PBE run on V6CuNi (space group Pm-3) finished: volume = 12.9 A^3/atom
PET-MAD-S 1.6+D3(BJ) (machine-learned potential) run on Al2SiO5 (space group C2/c) finished: volume = 8.4 A^3/atom; vs expt.: Al2SiO5 (P-1): volume 9.17 Å³/atom (298 K, diffraction)